Computed values

| Compound | Space group | System | expt. | Method | Remark | Result |
|---|---|---|---|---|---|---|
| Zr₂Ir₂SnSe | I4̄2d | - | - | DFT (PBE) | - | volume 21 Å³/atom |
| Mn₂FeTaO₆ | R3 | - | - | r2SCAN meta-GGA | - | magnetic moment 0.5 μB/atom |
| NbVO4 | P212121 | - | - | r2SCAN meta-GGA | - | density 5.03 g/cm³; energy above competing phases 35 meV/atom; cohesive energy 6.53 eV/atom |
| RbHoSe₂ | R3̄m | - | - | HSE06 hybrid DFT | 4f levels left out | calculated least direct gap 3.57 eV |
| Cs2TaTe3 | Imm2 | - | - | DFT (PBE) | - | calculated band gap 0.3 eV |
| YMn₂O₄ | P1̄ | - | - | r2SCAN meta-GGA | - | volume 11 Å³/atom |
| KCuTe | P63/mmc | - | - | HSE06 hybrid DFT | - | calculated band gap 1.7 eV |
| Li₂NiTiO₄ | I4/mmm | - | - | r2SCAN+U | - | magnetic moment 0.0 μB/atom |
| epsilon-indium(III) sulfide | - | - | volume 21.83 Å³/atom (diffraction) | the RPA on the volume (on PBEsol's orbitals) | - | volume by the RPA 21.90 Å³ per atom |
| YMnCo₄ | P6̄m2 | - | - | r2SCAN meta-GGA | - | density 7.36 g/cm³; cohesive energy 4.50 eV/atom; states at Fermi level 0.54 per eV per atom |
| KFeS2 | P21/c | element: Fe | - | PBEsol+U+V (U and V by linear response) | - | largest moment of an atom by PBEsol+U+V 3.51 μB |
| ZrTa₅B₄ | Amm2 | - | - | DFT (PBE) | - | volume 13 Å³/atom |
| NaLa₂CoO₆ | P2₁/c | - | - | DFT (PBE) | - | volume 13 Å³/atom |
| TiCuSn | P6₃mc | - | - | r2SCAN meta-GGA | - | shear modulus 56.4 GPa; Young's modulus 144 GPa |
| layered cesium antimony iodide | - | - | - | DFT (PBE) | - | density 4.27 g/cm³; energy above competing phases 6 meV/atom; cohesive energy 2.30 eV/atom |
| lithium iron(III) oxide (LiFeO₂) | Fd3̄m | - | LiFeO2 (cubic, Fm-3m): density 4.368 g/cm³ (single crystal) | r2SCAN+U | - | density 4.31 g/cm³ |
| defect chalcopyrite HgAl₂S₄ | - | - | density 4.112 g/cm³ (tetragonal, chalcopyrite type, X-ray density) | HSEsol | - | calculated least direct gap 3.27 eV; density 4.12 g/cm³; energy above competing phases 25 meV/atom |
| CuNbS₂ | P6̄m2 | - | - | r2SCAN meta-GGA | - | volume 18 Å³/atom |
| double perovskite Ba₂NiOsO₆ | - | - | Ba2NiOsO6 (P-3m1): volume 13.36 Å³/atom (diffraction) | r2SCAN meta-GGA | - | volume 13 Å³/atom |
| ordered ZrI₁.₅Br₀.₅ | Cm | - | - | HSE06 hybrid DFT | - | calculated band gap 0.7 eV |
| Cs₂P₂S₆ | Immm | - | - | r2SCAN+rVV10 | - | calculated band gap 2.1 eV |
| KNaZrF₆ | P312 | - | - | DFT (PBE) | - | formation energy -3.4 eV/atom |
| Fe₄Mo₃O₁₃ | P1 | - | - | r2SCAN+U | - | magnetic moment 0.0 μB/atom |
| ThTaN₃ | R3c | - | - | r2SCAN meta-GGA | - | density 11.39 g/cm³; energy above competing phases 12 meV/atom; cohesive energy 7.35 eV/atom |
| LiCuThSe₃ | Cmcm | - | - | HSE06 hybrid DFT | - | volume 24 Å³/atom |
| BaCu3P3 | Pm-3n | - | - | r2SCAN meta-GGA | - | formation energy -0.5 eV/atom |
| RbNaCdTe₂ | Cccm | - | - | HSEsol | - | formation energy -0.9 eV/atom |
| chlorate of potash (KClO₃) | Pnma | - | KClO3 (P21/m): density 2.3 g/cm³ (293 K, from specific gravity) | r2SCAN meta-GGA | - | density 2.39 g/cm³; energy above competing phases 105 meV/atom; cohesive energy 2.94 eV/atom |
| Hg₃Te₂I₂ | I2₁3 | - | - | r2SCAN meta-GGA | - | magnetic moment 0.0 μB/atom |
| Ba₂Sr₂Nb₂O₉ | P3̄m1 | - | - | r2SCANh | - | volume 15 Å³/atom |
| Li₂BC₃ | Fmmm | - | - | DFT (PBE) | - | magnetic moment 0.0 μB/atom |
| Nb2I7Br | Cm | - | - | r2SCAN+D4 | - | volume 36 Å³/atom |